Computed values

At the PET-OMAD-S (machine-learned potential) level, rock-salt TiN in Fm-3m (+2.25% biaxial strain in the (001) plane, other dimensions held) (remark: without LO-TO splitting) shows a highest zone-center phonon of 527 cm-1.
At the PW91 level, Hf3Zr2C2N3 in R3m, rhombohedral (biaxially strained by +1.6% in the (0001) plane, cell otherwise fixed) shows a computed band gap of 0.00 eV.
Experiment gives Ba2PbO4 (I4/mmm) a band gap of 1.7 eV (tetragonal, powder). According to DFT-HSE06, Ruddlesden-Popper Ba2PbO4 in I4/mmm has a computed band gap of 2.33 eV.
According to RPBE, a two-dimensional (2D) nanosheet of VFeCl6 (fixed VFeBr6 cell) has a magnetic moment of 0.38 μB/atom.
According to DFT-HSE06, scandium aluminate in R32, rhombohedral (biaxial ε∥ = +1.5%, (11-20) plane) has a computed smallest direct gap of 6.443 eV.
According to DFT (LDA), CoPtNi in Imm2 (+1.5% uniaxial strain along [100]) has a density of states within about 0.2 eV of the Fermi level of 1.025 states/eV per atom, a mean Fermi velocity of 3.032 10⁵ m/s, a spin polarisation near the Fermi level of -55.97 % and a largest spin moment on one atom of 1.778 μB.
At the PBEsol0 level, GaAlBN3 in P3m1 shows a computed band gap of 4.79 eV.
According to DFT-PBEsol, NbP in P-6m2 (-2.25% biaxial strain in the (10-10) plane, other dimensions held) has a density of states within about 0.2 eV of the Fermi level of 0.296 states/eV per atom, a mean Fermi velocity of 3.351 10⁵ m/s, an energy relative to the unstrained cell of 27.29 meV/atom and a mean in-plane stress, positive in tension of -12.51 GPa.
According to DFT-PBEsol, VNbO4 in I-4m2, tetragonal (ferromagnetic (001) planes stacked antiferromagnetically) has a magnetic moment of 0.00 μB/atom.
At the DFT-PBE level, cubic perovskite calcium stannate (at a pressure of 1.5 GPa) (remark: doubtful) shows a hole mass (harmonic mean over directions) of 1.047 m_e.
According to Stillinger-Weber (force field), wurtzite zinc selenide in P63mc, hexagonal has a lowest optical phonon at the zone centre (negative if imaginary) of 77.07 cm⁻¹.
At the DFT-PBEsol level, TaNbAs2 in Imm2 shows a formation energy of -0.62 eV/atom.
According to DFT-PBE, CoNi2GeAl2 in P4mm has a density of states within about 0.2 eV of the Fermi level of 0.485 states/eV per atom, a spin polarisation near the Fermi level of -4.78 % and a largest spin moment on one atom of 0.619 μB.
When BaS (Fm-3m) is measured, the density is 4.25 g/cm³ and a = 6.39 Å (rock salt). According to DFT-r2SCAN, NaCl-type barium sulfide has a density of 4.190 g/cm³, a mean distance to the nearest neighbour of 3.226 Å, a lattice constant a of 6.451 Å and a mean distance from the S site to its 6 nearest neighbours of 3.226 Å.
At the DFT-PBEsol level, Ta4NbC5 in P-6m2, hexagonal (fixed Ta4NbN5 cell) shows a bulk modulus of 386 GPa.
At the GW (G0W0 from PBE) level, calcium nitride hydride in P-3m1, trigonal (under uniaxial strain of -3% in the [0001] direction, other dimensions fixed) shows a computed band gap of 2.29 eV.
At the PET-OMat-S+D3(BJ) (machine-learned potential) level, W3MoS8 in P-6m2 (+1.2% biaxial strain in the (0001) plane) shows a volume of 17.9 Å³/atom.
At the DFT (LDA) level, FePtNi2 in Pmmm, orthorhombic (biaxial ε∥ = -2.4%, (001) plane) shows a magnetic moment of 1.00 μB/atom.
Measurements on WS2 (R3m) find a volume of 17.74 Å³/atom (diffraction). According to rev-vdW-DF2, tungsten disulfide in P-3m1, trigonal has a volume of 17.8 Å³/atom.
As measured, unstrained HfNCl (β, R-3m) has a band gap of 3.5 eV (indirect, approximate). At the r2SCANh level, SmSI-type hafnium nitride chloride (biaxial ε∥ = +1.5%, (0001) plane) shows a computed band gap of 3.19 eV.
At the rev-vdW-DF2 level, SnPbSeTe in R3m, rhombohedral (-2.4% strain applied along the [0001] axis) shows a volume of 30.6 Å³/atom.
At the DFT-PBEsol level, Zr4HfCN4 in R3m, rhombohedral shows a volume of 11.9 Å³/atom.
According to DFT-r2SCAN, In2NSb in R3m, rhombohedral has a volume of 24.1 Å³/atom.
According to DFT-PBE, a sheet of WSeTe (-1% biaxial strain in its plane) has an electron effective mass of 0.54 m_e.
At the DFT-PBE level, InGaAl2Sb4 in P-4m2, tetragonal shows a formation energy of -0.14 eV/atom.
According to rSCAN, a two-dimensional (2D) nanosheet of platinum dioxide (biaxially strained in plane by +1.6%) has a computed band gap of 1.84 eV.
In experiments on unstrained MgCr2O4 (spinel, Fd-3m), the density is 4.39 g/cm³ (specific gravity). At the DFT-PBE level, MgCr2O4 in Cmc21 (+0.5% uniaxial strain along [001]) shows a lattice constant a of 2.915 Å, a lattice constant b of 9.377 Å, a lattice constant c of 9.812 Å, a density of 4.761 g/cm³, a mean distance to the nearest neighbour of 1.996 Å and a shortest distance from O to its first shell of neighbours of 1.973 Å.
In the lab, unstrained Ta2O5 (Pmmm) shows a volume of 12.73 Å³/atom (diffraction). According to SevenNet-0 (machine-learned potential), Ta2O5 in Cmmm (+1.5% uniaxial strain along [010]) has a volume of 14.2 Å³/atom.
Measurements on Pt (Fm-3m) find a volume of 15.09 Å³/atom (diffraction). At the MEAM (force field) level, platinum in Fm-3m, cubic shows a volume of 15.0 Å³/atom.
At the SevenNet-0+D3(BJ) (machine-learned potential) level, Ba2ZrHfO6 in P4/mmm shows a formation energy of -3.43 eV/atom.
According to DFT-PBE, Pb5Sn5S6Te4 in Cm (-1.2% biaxial strain in the (100) plane) has a computed band gap of 0.00 eV.
At the DFT (LDA) level, PbCuO2 in P4/nmm shows a volume of 14.5 Å³/atom.